Simulation summary

When KVCl6 (F-43m) is calculated with SCAN+rVV10, the calculated smallest direct gap is 1.077 eV.
We ran GGA-PBEsol on S_Se (site 2 of 2) in Y4InSe3 (No. 139) (substituted fraction x = 1/15) and found that its near-Fermi-level density of states (DOS, window half-width ≈ 0.4 eV) is 0.325 states/eV per atom.
We ran r²SCAN on the (11-20) surface of MgSc2Au4In (No. 166) (film thickness 9.4 Å) and found that its work function is 4.0 eV.
When Nb2WSiGe5 (No. 5) is calculated with r²SCAN, the ΔEf is -0.2 eV/atom.
When Re substituting for Pt in L12 Pt3Ag (Pm-3m) (1 in 24) is calculated with OFR2, the near-Fermi-level density of states (DOS, window half-width ≈ 0.4 eV) is 0.853 states/eV per atom.
When Nb4VRu (No. 123) is calculated with r2SCAN+SOC, the near-Fermi-level density of states (DOS, window half-width ≈ 0.2 eV) is 0.881 states/eV per atom.
When the (001) surface of NiZnAs (P4/nmm) (16.6 Å film) is calculated with OFR2, the work function is 4.5 eV.
We ran HSE on neutral N_i in La2Ag2SiSn (No. 156) (vs. pure elements, 24 atoms/cell) (remark: doubtful: it includes the strain energy of another functional's geometry) and found that its E_form is -0.7 eV.
We ran r2SCAN+D3(BJ) on a 2D slab of Ag2RhCl6 (No. 148) (number of layers: 1) and found that its ΔEf is -0.7 eV/atom.
When the (100) surface of CdZn4O5 (No. 82) (film thickness 3.7 Å) is calculated with GGA-PBEsol, the valence band maximum below the vacuum level is 6.4 eV.
When neutral V_Zn (site 4 of 4) in Cd3Zn4S7 (No. 8) (28-site supercell) is calculated with r²SCAN, the average outward movement of the atoms coordinating the defect site is -0.037 Å and the greatest distance moved by any host atom is 0.104 Å.
We ran HSE on neutral Hg_i in AgHgF6 (No. 2) (32-site supercell) (remark: doubtful: the average over energy may be far from the value at the Fermi level itself, and can even change the other way) and found that its near-Fermi-level density of states (DOS, window half-width ≈ 0.4 eV) is 0.160 states/eV per atom.
When the (010) surface of Zr5NbC6 (C2/m) (14.7 Å film) is calculated with GGA-PBEsol, the near-Fermi-level density of states (DOS, window half-width ≈ 0.2 eV) is 0.297 states/eV per atom.
We ran MS-B86bl on the (101) surface of Mg2La3In (No. 123) (film thickness 14.8 Å) (remark: doubtful: it includes the strain energy of another functional's geometry) and found that its surface energy per unit area is 0.8 J m-2.
We ran r²SCAN on Ag_Au in HfAuIn (No. 187) (substituted fraction x = 1/12) and found that its lattice parameter a is 4.686 Å, its c lattice constant is 3.146 Å, its average nearest-neighbor distance at the 3-coordinate dopant site is 2.683 Å and its relative change in mean atomic volume is 0.037 %.
When neutral V_Nb in NaBa3NbO6 (No. 167) (vs. pure elements, 44 atoms/cell) is calculated with r²SCAN, the E_form is 16.3 eV.
When the (110) surface of NbNiSn (No. 216) (film thickness 6.3 Å) is calculated with mBEEF, the work function is 4.6 eV.
We ran GGA-PBEsol on Cd_Ge (5-fold site) in post-titanite CaGe2O5 (substituted fraction x = 1/8) and found that its calculated largest gap near EF is 2.330 eV and its calculated energy of the lowest unoccupied state relative to the highest occupied state is 0.271 eV.
We ran r²SCAN on Y2CoAl4Ge2 (No. 139) and found that its ΔEf is -0.7 eV/atom.
We ran r2SCAN+rVV10 on neutral V_In (site 3 of 3) in Au2In3Sn (No. 115) (vs. pure elements, 24 atoms/cell) (remark: doubtful: it includes the strain energy of another functional's geometry) and found that its E_form is 1.0 eV.
We ran GGA-PBEsol on Co_Ni (site 4 of 4) in Pt2Ni12Si7 (No. 174) (4.17% Co substitution) and found that its near-Fermi-level density of states (DOS, window half-width ≈ 0.4 eV) is 0.482 states/eV per atom, its near-EF spin polarization is -3.17 %, its net spin magnetization integrated over the cell is 0.540 μB and its largest atomic spin magnetic moment is 0.423 μB.
We ran r2SCAN0 on MgZn3S2Te2 (No. 8) and found that its calculated Eg is 2.3 eV.
We ran HSE on the (11-20) surface of SrNbO3 (No. 167) (film thickness 8.5 Å) and found that its near-Fermi-level density of states (DOS, window half-width ≈ 0.2 eV) is 0.290 states/eV per atom.
We ran HSE on the (010) surface of Li2PbGeS3Se (No. 8) (film thickness 13.8 Å) and found that its electron affinity χ is 2.8 eV.
We ran r²SCAN on Pb_Ga in ScPd2Ga (No. 225) (25% Pb substitution) and found that its lattice parameter a is 6.416 Å, its average nearest-neighbor distance at the 8-coordinate dopant site is 2.877 Å and its relative change in mean atomic volume is 3.777 %.
We ran r2SCAN+SOC on Mg substituting for In (4-fold site) in In2CuAu3Sn3 (P3m1) (1 in 8) (remark: doubtful: it includes the strain energy of another functional's geometry) and found that its ΔE_sub is -0.8 eV.
We ran GGA-PBEsol on CdHg3ZnTe5 (No. 44) and found that its Voigt–Reuss–Hill shear modulus is 15.30 GPa, its E_Hill is 41.05 GPa, its Poisson's ratio (Hill) is 0.342, its polycrystalline longitudinal sound velocity is 2.988 km s⁻¹, its polycrystalline transverse sound velocity is 1.466 km s⁻¹ and its Debye characteristic temperature from elastic data is 152.7 K.
When As_Te (next to 3 Cd and 1 Mg) in Mg3Cd3S4Te2 (No. 156) (substituted fraction x = 1/8) is calculated with B3LYP, the calculated energy of the lowest unoccupied state relative to the highest occupied state is 0.000 eV.
When a neutral Cu interstitial in Ba3WO5Cl2 (P21/m) (44-atom cell, from the pure elements) is calculated with r²SCAN, the E_form is 3.6 eV.
When the (010) surface of TiCo6Al5 (Cmmm) (18.1 Å film) is calculated with HSE12, the calculated Eg is 0.0 eV.
We ran rMS-RPBEl on Ta_Sr in Sr2SnO4 (strontium orthostannate) (No. 64) (substituted fraction x = 1/8) and found that its calculated largest gap near EF is 1.649 eV and its calculated energy of the lowest unoccupied state relative to the highest occupied state is 0.000 eV. As measured, undoped Sr2SnO4 (Cmce) has an optical gap of 4.6 eV (roughly, at an unstated temperature, by optical absorption).
We ran SCAN+rVV10 on the (110) surface of WMoPt4 (No. 123) (film thickness 3.9 Å) (remark: doubtful: it includes the strain energy of another functional's geometry) and found that its surface energy per unit area is 2.9 J m-2.